r²SCAN run on 2H delafossite copper gallium oxide finished: mean atomic volume = 10.9 Å³ per atom [measured: CuGaO2 (R-3m): volume = 11.32 Å³/atom (diffraction)]
r2SCAN+rVV10 run on monoclinic F7 Nb1 Sn1 (space group P2_1/m) finished: mean atomic volume = 13.2 Å³ per atom
r²SCAN run on Cu2ZnSiSeS3 (space group Cm) finished: mean atomic volume = 18.6 Å³ per atom
r2SCAN+rVV10 run on rhombohedral scandium bromide (ScBr3) (space group R-3) finished: mean atomic volume = 29.9 Å³ per atom